With GW (G0W0@PBE), we obtain for ZnHF [Pmn21] (using the MgHF cell parameters) a computed bandgap of 3.54 eV.
Calculations on CuW2Ta2 [I4/mmm] with DFT (PBEsol) yield an elastic modulus C33 of 306.3 GPa, an elastic modulus C44 of 99.73 GPa, a VRH Poisson's ratio of 0.342, a longitudinal acoustic velocity (polycrystalline average) of 4.630 km/s, a polycrystalline shear wave velocity of 2.267 km/s and a Debye temperature from elastic constants of 303.0 K.
Calculations on Sc6GeTe4S [C2/m] with hybrid DFT (HSE06) yield a DOS near E_F (about ±0.4 eV) of 0.417 states/eV per atom.
Calculations on Mg3CdPbO6 [R3m] (on the lattice of Mg3CdSnO6) with DFT (r2SCAN) yield a mean nearest-neighbour distance of 2.005 Å and a mean distance d_avg of the 5 nearest atoms from the Pb site of 2.158 Å.
Experimentally, unstrained GeS2 (I-42d) has a volume of 22.88 Å³/atom (diffraction). With rVV10, we obtain for germanium disulphide [P42/nmc] (uniaxial [001] strain of +3%) an average volume per atom of 23.2 Å³ per atom.
Calculations on AlGa3Se4Te2 [Cm] with DFT (PBEsol) yield an average volume per atom of 26.9 Å³ per atom.
With PET-MAD-S 1.6 (machine-learned potential), we obtain for Ag8Ge [I4/mmm] (on the lattice of Pd8Ge) an elastic modulus C44 of 89.06 GPa, a VRH Poisson's ratio of 0.368, a longitudinal acoustic velocity (polycrystalline average) of 4.840 km/s, a polycrystalline shear wave velocity of 2.213 km/s and a Debye temperature from elastic constants of 302.4 K.
With hybrid DFT (HSE06), we obtain for YMn3Ga9 [C2/m] (+3% uniaxial strain along [001]) a DOS near E_F (about ±0.4 eV) of 0.318 states/eV per atom, a near-E_F spin polarization of -26.25 % and a largest atomic spin magnetic moment of 3.576 μ_B.
Measurements on unstrained CaC4O4 (SrADC type, tetragonal, I41/amd) find a = 6.878, c = 10.201 Å (300 K, X-ray diffraction). With hybrid DFT (HSE06), we obtain for calcium squarate [I41/amd] (uniaxial [100] strain of -1.6%) a lattice parameter c of 10.28 Å, a calculated density of 2.074 g/cm3, a mean nearest-neighbour distance of 1.360 Å, a shortest C–X distance (X in the first shell) of 1.203 Å, a longest C–X distance (X = first-shell neighbor) of 1.254 Å and an average strain perpendicular to the loading direction of 0.230 %.
Calculations on Cd2GeSe4 [I-42m] with MS1 (remark: doubtful: it includes the strain energy of another functional's geometry) yield a ΔE (vs. Aem2 phase) of -74.47 meV per atom.
With DFT (r2SCAN), we obtain for CuInSn2O6 [R3] (-4.5% uniaxial strain along [0001], other dimensions held) a mean nearest-neighbour distance of 2.033 Å, a shortest Sn–X distance (X in the first shell) of 2.022 Å and a longest Sn–X distance (X = first-shell neighbor) of 2.126 Å.
With DFT (r2SCAN), we obtain for Mn6CN2 [P-31m] (P = 15 GPa) (remark: doubtful) an average volume per atom of 9.4 Å³ per atom.
With v2-sregTM, we obtain for rhombohedral double perovskite TaBiBa2O6 a median of the energy distribution of optical transitions of 6.566 eV.
Experimentally, LuNbO4 (C2/c) has a = 6.981, b = 10.827, c = 5.041 Å (single crystal, single-crystal X-ray diffraction, on the paper's own axes). With hybrid DFT (HSE06), we obtain for fergusonite lutetium orthoniobate [C2/c] (uniaxial [010] strain of -2%) a cell parameter a of 7.014 Å, a b-axis lattice constant of 10.64 Å, a lattice parameter c of 5.062 Å, a calculated density of 7.823 g/cm3, a mean nearest-neighbour distance of 1.939 Å and a shortest O–X distance (X in the first shell) of 1.842 Å.
Calculations on CrAu4 [C2/m] with WC yield a magnetic moment of 0.00 μB per atom.
Calculations on ordered Sc4SiNSe1.5S0.5 [C2/m] with DFT (r2SCAN) yield an average volume per atom of 17.9 Å³ per atom.
With rev-vdW-DF2, we obtain for ordered Hf0.25Ti0.25Zr0.5S2 [C2] an E_form of -1.64 eV atom⁻¹.
Calculations on ScPtCuAl [F-43m] with HSE12s yield a computed bandgap of 0.00 eV.
In the lab, unstrained AgAlS2 (P3m1) shows a volume of 18.14 Å³/atom (diffraction). Calculations on AgAlS2 [P3m1] (+1% uniaxial strain along [11-20]) with hybrid DFT (HSE06) yield an average volume per atom of 18.4 Å³ per atom.
In the lab, unstrained InN (phase not stated) shows a band gap of 0.7 eV (approximate, revised value). With B3PW91, we obtain for indium mononitride [P42/mnm] (-1.5% (001) biaxial strain) a computed bandgap of 1.14 eV.
Calculations on RuVTi2N4 [P-6m2] with hybrid DFT (HSE06) yield a lowest optical phonon frequency at Γ (imaginary shown as negative) of -265.9 cm-1.
Calculations on zircon-type scandium(III) phosphate (uniaxial [100] strain of +1.6%) with DFT (r2SCAN) yield a strain energy per atom of 1.847 meV per atom and a longitudinal stress in uniaxial tension (+) or compression (−) of 3.932 GPa.
Calculations on PdTeI2 [P21/m] (under +2.25% shear between [100] and [010]) with TPSS (remark: doubtful: this method may have relaxed the cell to another structure than the given one) yield a computed bandgap of 0.00 eV.
With DFT (PBEsol), we obtain for BiY2FeO6 [R3] (remark: not the ground state) a lowest optical phonon frequency at Γ (imaginary shown as negative) of 110.0 cm-1.
Calculations on Ni2CoTi [P4/mmm] (-1% (001) biaxial strain) with DFT (PBEsol) yield an orbital magnetic moment μ_L of the most magnetic species of 0.024 μ_B, a strain energy per atom of 2.505 meV per atom and an avg. in-plane stress (+ = tension) of -3.552 GPa.
With EAM (force field), we obtain for Cu8Ta [I4/mmm] (remark: without LO-TO splitting) an ω_max(Γ) of 248 cm-1.
Calculations on AuNi2ZrHf [Cmmm] (-1% (001) biaxial strain) with DFT (LDA) (remark: doubtful) yield a DOS near E_F (about ±0.2 eV) of 0.609 states/eV per atom.
Calculations on BaRuN3 [Cmcm] with DFT (r2SCAN) yield an average volume per atom of 16.0 Å³ per atom.
With DFT (r2SCAN), we obtain for SrBa2Br6 [P-62m] an E_form of -2.63 eV atom⁻¹.
Calculations on Al2Ga2NP3 [P3m1] (uniaxial [0001] strain of -1.5%) with hybrid DFT (HSE06) yield a computed lowest direct band-gap energy E_dir of 1.007 eV, a strain energy per atom of 2.974 meV per atom and a longitudinal stress in uniaxial tension (+) or compression (−) of -3.095 GPa.
Calculations on RaRbF6 [P-3] with DFT (PBEsol) yield a ΔE relative to the Pm-3 configuration of -85.40 meV per atom.
With hybrid DFT (HSE06), we obtain for IrNi5Ge3 [Amm2] a DOS near E_F (about ±0.2 eV) of 0.195 states/eV per atom.